Mo6Al7 (R-3m), +1.6% uniaxial strain along [11-20] by DFT (PBEsol) → volume 14.8 Å³ per atom
Sc2AlN3 (P-3m1) by DFT (PBEsol) → volume 10.2 Å³ per atom
Pt2CdZn (P4/mmm) by r2SCAN meta-GGA → volume 15.5 Å³ per atom [experimental value: volume = 15.22 Å³/atom (diffraction)]
RuCoIrPtSi8 (Pmm2), +1.2% biaxial strain in the (001) plane by DFT (PBEsol) → volume 14.6 Å³ per atom
AlBNP (P-6m2), +1% biaxial strain in the (0001) plane by PET-OMat-S+D3(BJ) (machine-learned potential) → volume 14.4 Å³ per atom
NiAs-type TiS by DFT-LDA → volume 13.9 Å³ per atom [experimental value: volume = 15.18 Å³/atom (diffraction)]
B3Sb2As (Imm2) by DFT (PBEsol) → volume 16.4 Å³ per atom
RuNiCu3 (I4mm) by DFT (PBE) → volume 12.2 Å³ per atom
HgZnSeTe (R3m) by DFT (PBE) → volume 29.9 Å³ per atom
GeBiSbS4 (R3m) by DFT-LDA → volume 22.1 Å³ per atom
Sc2GeSiO7 (C2/m), C2/m order with 0% unlike pairs by SevenNet-0+D3(BJ) (machine-learned potential) → volume 12.1 Å³ per atom
Cu4InBi (P-6m2) by DFT (PBE) → volume 17.3 Å³ per atom
Cs2PtC2 (P-3m1) by r²SCAN+rVV10 → volume 28.6 Å³ per atom [experimental value: volume = 28.71 Å³/atom (diffraction)]
ordered In0.5Sc0.5N (P3m1) by MACE-MPA-0 (machine-learned potential) → volume 12.3 Å³ per atom
B1 InN by optB88-vdW → volume 13.2 Å³ per atom [experimental value: InN (P63mc): volume = 15.39 Å³/atom (diffraction)]
SrRuO3 (I4/mcm), +1% biaxial strain in the (001) plane by DFT (PBE) → volume 12.5 Å³ per atom [experimental value: unstrained SrRuO3 (Pnma): volume = 12.08 Å³/atom (diffraction)]
FePd3PtNi3 (P-4m2) by EAM (force field) → volume 13.0 Å³ per atom
Mg3CrO4F (I4/mcm) by PBE+U → volume 10.5 Å³ per atom
ordered CrS0.5Se0.5 (P3m1) by PW91 → volume 22.6 Å³ per atom
ordered Mg0.5Zn0.5O (R3m) by DFT (PBEsol) → volume 11.9 Å³ per atom
AgLiTa2O6 (R3) by DFT (PBE) → volume 11.9 Å³ per atom
WReS4 (P-3m1) by PBE+D3(BJ) → volume 17.1 Å³ per atom
SrMgF4 (Pmn21) by DFT (PBE) → volume 13.0 Å³ per atom [experimental value: SrMgF4 (P21): volume = 13.20 Å³/atom (150 K, diffraction)]
ordered Ta0.8Nb0.2N (Amm2) by LAK → volume 11.1 Å³ per atom
NaAg3I4 (P-43m), -0.75% biaxial strain in the (001) plane by DFT (PBEsol) → volume 35.8 Å³ per atom
CuPt-ordered In0.5Ga0.5Sb, at 2 GPa by DFT (PBEsol) → volume 30.4 Å³ per atom
NiPdIn2 (C2/m) by PET-OMat-S (machine-learned potential) → volume 19.3 Å³ per atom
ZrTaCN (R3m) by DFT (PBE) → volume 11.8 Å³ per atom
SnGeSi2O8 (Cmm2), +1.6% biaxial strain in the (100) plane by rigid-ion Morse (force field) → volume 9.7 Å³ per atom
RbVCl3 (P63/mmc), +2.25% biaxial strain in the (0001) plane by DFT (PBE) → volume 28.7 Å³ per atom [experimental value: unstrained RbVCl3 (P63/mmc): volume = 25.77 Å³/atom (diffraction)]
SnSi2O6 (C222), +1.5% biaxial strain in the (100) plane by DFT (PBE) → volume 16.8 Å³ per atom
MnFeCo3Ni3 (P4mm) by DFT (PBEsol) → volume 10.5 Å³ per atom